DFT results

At the HSE06 level, SrGaAsO in P63mc shows a calculated minimum direct band gap of 2.15 eV.

At the r2SCAN level, WSiO₅ in No. 9 shows a self-trapping energy of the electron polaron of 0.45 eV and an electron polaron level depth (E_CBM − ε_pol) of 1.30 eV.

At the HSE06 level, CaGeO₃ in No. 63 shows a calculated minimum direct band gap of 4.62 eV and a calculated E_gap with SO coupling of 4.62 eV.

At the r2SCAN level, HoCu₄Be in No. 187 shows a V/N of 13.8 Å³/atom.

According to the study of a defect (r²SCAN, against HSE06's band edges), the point defect Mo(Ta) in calciotantite (CaTa₄O₁₁) has a formation energy of the defect with the Fermi level at mid-gap, under growth conditions that favour it of 0.08 eV.

At the r2SCAN level, Rb₃AuSn₄ in No. 59 shows an incompressibility of 16 GPa.

At the HSE06 level, SrLaGaO₄ in No. 19 shows a calculated energy gap of 5.42 eV.

According to r2SCAN, Ca₂AuN in No. 63 has a heat of formation of -0.92 eV atom⁻¹.

According to HSE06, xenotime YPO₄ has a calculated energy gap of 7.87 eV. Experimentally, it has an optical gap of 8.55 eV (powder, 7 K, exciton peak in VUV luminescence excitation spectrum).

According to r2SCAN, Cu₃Sn in No. 63 has an incompressibility of 125 GPa. Experimentally, it has a bulk modulus of 113.8 GPa (by the pulse-echo method).

At the r²SCAN+rVV10 level, Sr₆Zn₂O in No. 14 shows a V/N of 33.7 Å³/atom.

At the r2SCAN level, the (001) surface of HfZr₅N₃ in No. 12 shows a specific surface energy of 2.32 J/m².

At the r2SCAN level, the (201) surface of Rb₁₆CuHg₇F₃₂ in No. 47 shows a specific surface energy of 0.26 J/m².

At the r2SCAN level, the (113) surface of Ho₂TaPt₉ in No. 123 (remark: on (113), next to Ho and Pt) shows a DFT-r2SCAN energy of side-by-side H₂S dissociation products of -2.03 eV.

At the r²SCAN+rVV10 level, Ag₂ZrTe₃ in No. 12 shows an incompressibility of 41 GPa.

According to r²SCAN+rVV10, NbO2F in Cc has an electron density-of-states effective mass of 1.66 m0, a density of states effective mass of holes mdh of 8.29 m0, a smallest splitting between the lowest and next conduction bands near the conduction band minimum of 0.16 eV, an electron effective mass in the lightest direction of 0.45 m0, a m*e along the heaviest axis of 15.9 m0 and an abs(Ec↑ − Ec↓) of 0.00 eV.

According to r²SCAN+rVV10, TaNi2Te3 in P21/m has an elongation of the equilibrium morphology of 1.46, a Wulff shape flatness of 3.265, a proportion of the equilibrium particle surface occupied by the dominant facet type of 61 %, a weighted surface energy of the Wulff shape of 0.40 J/m², a ΔEf (5 nm particle) of -0.279 eV atom⁻¹ and a sphericity of the equilibrium crystal shape of 0.68.

According to r2SCAN, the point defect Naᵢ in MgSi₂₃ in No. 223 has a binding energy Eb of one inserted Na atom of 0.52 eV, a single-Na insertion potential of 0.52 V, a volume change on inserting one Na atom of -0.2 Å³ and a total magnetic moment of the cell with one extra Na atom relative to the pristine cell of 0.00 μ_B.

According to r²SCAN+rVV10, CdAu₂SnSe₄ in No. 121 has a ρ_calc of 7.19 g/cc, an E_compound − E_competing phases of 142 meV atom⁻¹, a cohesive energy per atom of 3.13 eV atom⁻¹ and a DOS(EF) of 0.02 per eV per atom.

According to r2SCAN, the neutral point defect V(O) in TmAcO₃ in No. 62 (O-rich) has a formation enthalpy of 7.05 eV.

According to r2SCAN, Y₄TeS₂ in No. 166 has an elongation of the equilibrium morphology of 1.12, a Wulff shape flatness of 1, a weighted surface energy of the Wulff shape of 0.657 J/m² and a ΔEf (5 nm particle) of -1.570 eV atom⁻¹.

At the r²SCAN+rVV10 level, Ca₂AgO₂Br₂ in No. 139 shows a heat of formation of -1.92 eV atom⁻¹.

According to PBEsol, D0a NbPt₃ has a net magnetic moment μ of 0.00 μB per atom.

According to r²SCAN+rVV10, the (111) surface of Na₂In₂GeSe₆ in No. 9 has a specific surface energy of 0.43 J/m².

At the HSE06 level, Cu₂MgSiTe₃S in No. 8 shows a V/N of 25.4 Å³/atom.

According to r²SCAN+rVV10, the (102) surface of CNSOF₅ in No. 2 has a specific surface energy of 0.13 J/m².

At the r²SCAN+rVV10 level, the neutral point defect V(Ag) in Ag₂GeTeSe₂ in No. 44 (Ag-rich) shows a formation enthalpy of 0.40 eV.

At the HSE06 level, HfSe3 in P21/m shows a calculated minimum direct band gap of 1.37 eV.

At the r2SCAN level, Fe3Ge in Fm-3m shows a heat of formation of -0.01 eV atom⁻¹.

At the r2SCAN level, the (01-11) surface of Ni2Ga3 in P-3m1 (no spin) shows a workfunction of 4.50 eV.

At the r²SCAN, against HSE06's band edges level, the point defect Fᵢ in GeSi₃ in No. 115 shows a donor depth below Ec of 0.50 eV, an EA − EV of 0.42 eV and a depth of the defect's deepest level from the nearer band edge of 0.42 eV.

At the r2SCAN level, In28Ga3AsO48 in P-1 shows a net magnetic moment μ of 0.00 μB per atom.